Simulation summary

According to r²SCAN, delta-NiIn (space group Pm-3m) has a net magnetization of 0.00 μB per atom.
At the r²SCAN level, Y3Co8Sn4 (space group P63mc) (remark: the magnetic order is undecided) shows a net magnetization of 0.00 μB per atom. Experimentally, Y3Co8Sn4 (P63mc) has a saturation moment per atom of 0.1693 μB (polycrystal, 2 K, isothermal magnetisation).
At the GGA-PBEsol level, VNiAs (space group Pnma) shows a net magnetization of 0.00 μB per atom.
According to r²SCAN, WRu5Si4 (space group R-3m) (remark: the magnetic order is undecided) has a net magnetization of 0.06 μB per atom.